First-principles data

[r²SCAN+rVV10] Dion–Jacobson layered perovskite Nb2LaCsO7: max. AOFM for longitudinal acoustic waves = 7.00 10⁻¹⁵ s³/kg, maximum Brillouin figure of merit n⁷p²/(ρv) = 86.8 10⁻⁹ m² s/kg, pressure coefficient of the mean refractive index = 6.45 10⁻³ per GPa, maximum stress-optic constant C = 3.83 per TPa
[r²SCAN] ZnSmGe (P6_3/mmc, hexagonal): electrical resistivity at 300 K = 40.0 micro-ohm cm
[an optimally tuned hybrid with spin-orbit coupling] GaMgAgSe3 (C222, orthorhombic): theoretical energy gap = 2.03 eV
[Boltzmann equation in r²SCAN, with Zn's mass set to 200.6] ordered Cd0.8Zn0.2S (R3m, rhombohedral), temperature: 300, mass of: Zn, mass: 200.6: r2SCAN Boltzmann-transport lattice thermal conductivity κ_lat at 300 K, averaged over x, y and z, with the mass of one element artificially changed = 6.12 W m-1 K-1, largest principal value of the r2SCAN BTE lattice thermal conductivity tensor at 300 K with the mass of one element artificially altered = 6.47 W m-1 K-1, minimum over directions of the lattice thermal conductivity κl at 300 K from r2SCAN Boltzmann transport with mass substitution on one element = 5.42 W m-1 K-1, ratio of maximum to minimum directional lattice thermal conductivity at 300 K from the Boltzmann transport equation with r2SCAN and an altered atomic mass for one element = 1.19, direction-averaged κL at 300 K without isotope scattering (r2SCAN phonon BTE, modified atomic mass for one element) = 6.36 W m-1 K-1, mean relative phonon linewidth at 300 K (BTE, r2SCAN, one element's mass changed) = 1.29 %
[r²SCAN] Cu8GeS6 (Pna2_1, orthorhombic), (010)-oriented surface: specific surface energy = 0.32 J/m^2
[r²SCAN] Pd3Tl2Sb (Cmcm): net spin moment = 0.00 Bohr magnetons per atom
[r²SCAN] VHfB4 (P6/mmm, hexagonal), (11-24)-oriented surface: work function φ = 4.26 eV
[r²SCAN+rVV10] stannite-type CdCu2SiTe4: mean atomic volume = 27.6 Å^3/atom
[r²SCAN+U] paramelaconite (Cu4O3): phonon mean free path at 50% cumulative lattice thermal conductivity at 300 K (BTE, r2SCAN+U) = 45.7 nm, r2SCAN+U BTE 4ph share of heat-carrying phonon scattering at T = 300 K = 14.7 %
[r²SCAN] Co5Fe12Y2 (R-3m, rhombohedral), (01-12)-oriented surface: specific surface energy = 2.21 J/m^2
[r²SCAN] Rh4SrSi3 (P2_1/m, monoclinic): vF (rms) = 4.04 10⁵ m/s, a-axis plasma energy ħω_p = 3.45 eV, plasma frequency along the b axis = 3.48 eV, plasma frequency for light polarized along c = 1.85 eV
[Ziman's formula (on r²SCAN's electron-phonon coupling, with PBEsol's spin-orbit correction)] Mo2Ta (I4/mmm, tetragonal): temperature coefficient of the phonon-limited resistivity at 300 K (r2SCAN, with any spin-orbit correction) = 0.378 % per K
[r²SCAN] Ba5Sb3O (I4/mcm, tetragonal): site magnetic moment (max.) = 0.24 μB, saturation magnetisation μ_0M_s = 0.00 T, energy by which FM order is favored over the best competing order = -6 meV per magnetic atom
[derived from AMSET without the carriers' screening of phonons (r²SCAN's bands fitted to HSE06's, with spin-orbit coupling), and from the phonons' Boltzmann equation (r²SCAN+rVV10)] Al2Sr3As4 (C2/c, monoclinic): ZT_max (n-type, T = 600 K, κph scaled from 300 K) = 0.374
[PBEsol, with HSE06's band energies] In2CaP2 (P6_3/mmc, hexagonal): hole transport lifetime τtr = 45 fs, hole mobility μh along the tetragonal, trigonal or hexagonal c axis = 710 cm²/Vs, hole mobility along the highest-mobility axis (full matrix elements) = 710 cm²/Vs, magnitude of the thermoelectric power α for hole doping of 10¹⁸ cm⁻³ within that model = 320 uV/K, hole DOS effective mass from the HSE06 band structure = 0.39 m_0, μn in the basal plane of a hexagonal, trigonal or tetragonal structure = 330 cm²/Vs
[Meep, on r²SCAN+rVV10 with the gap of HSE06] ordered Mg0.75Cd0.25S (P-43m, cubic): metalens zone efficiency at 532 nm = 33.4 %
[TASK] Si2BP (I-42d): theoretical TASK band gap indirectness (E_dir − Eg) = 0.00 eV
[r²SCAN] Ru3YB2 (P6/mmm, hexagonal), (21-31)-oriented surface: specific surface energy = 2.36 J/m^2
[r²SCAN] WTi3N6 (Cmc2_1, orthorhombic): lattice thermal conductivity along the a axis at 300 K from the Boltzmann transport equation with r2SCAN = 5.96 W m-1 K-1, b-axis lattice thermal conductivity at 300 K from the Boltzmann transport equation with r2SCAN = 2.74 W m-1 K-1, c-axis phonon thermal conductivity κph at T = 300 K (Boltzmann transport equation, r²SCAN meta-GGA) = 6.54 W m-1 K-1, mean free path above which phonons carry half of the heat at 300 K (Boltzmann transport, r²SCAN) = 20.3 nm, κL (avg., isotopically pure, 300 K, r2SCAN-BTE) = 5.11 W m-1 K-1, four-phonon scattering fraction for heat-carrying modes at 300 K from the Boltzmann transport equation with r2SCAN = 3.0 %
[r²SCAN] HfCe3Sb5 (P6_3/mcm, hexagonal) (remark: the magnetic order is undecided): net spin moment = 0.11 Bohr magnetons per atom
[r²SCAN] CuNiZr2 (P2_1/m, monoclinic), (012)-oriented surface, no spin: work function φ = 3.78 eV
[HSE06] AgSrSF (P4/nmm, tetragonal): theoretical smallest direct band-gap energy Eg,dir = 2.28 eV, density ρ = 5.39 g/cm3, energy relative to the most stable decomposition products = 5 meV per atom
[r²SCAN] Sc4ZnAl3 (R-3m), (01-12) surface: specific surface energy = 1.57 J/m^2
[HSE06] Th2S3-type titanium(III) oxide: theoretical smallest direct band-gap energy Eg,dir = 0.96 eV
[r²SCAN] palladium(II) selenide (PdSe) (P4_2/m, tetragonal): mean atomic volume = 20.1 Å^3/atom; vs measured: PdSe (P42/mbc): volume = 19.50 Å³/atom (153 K, diffraction)
[r²SCAN] ordered Mg0.25Zn0.75Te (I-42m, tetragonal): incompressibility = 46 GPa
[r²SCAN] Ir3S8 (R-3, rhombohedral): incompressibility = 124 GPa
[r²SCAN] Zr2PbSi3 (Pmmn): density ρ = 6.85 g/cm3, energy relative to the most stable decomposition products = 298 meV per atom, cohesive energy = 5.06 eV/atom, DOS at the Fermi level = 0.30 per eV per atom
[r²SCAN] B20 FeGe (P213): solar-weighted absorptance of a planar surface = 48 %, visible light transmittance of a film 10 nm thick = 21 %, localized surface plasmon resonance quality factor −ε1/ε2 at 633 nm = 0.00, R at 633 nm = 51 %, CIELAB a* − b* = 0.0
[full matrix elements in PBEsol, on HSE06's bands] ZrGe2O6 (P-31m, trigonal), carriers: electrons: electron mobility calculated with full electron–phonon matrix elements = 35 cm²/Vs
[r²SCAN+rVV10] LaCs3Sb2O6 (P-3m1, trigonal): incompressibility = 39 GPa
[HSE06] Cu2SrO2 (I4_1/amd, tetragonal): theoretical energy gap = 3.23 eV; vs measured: band gap = 3.3 eV (298 K)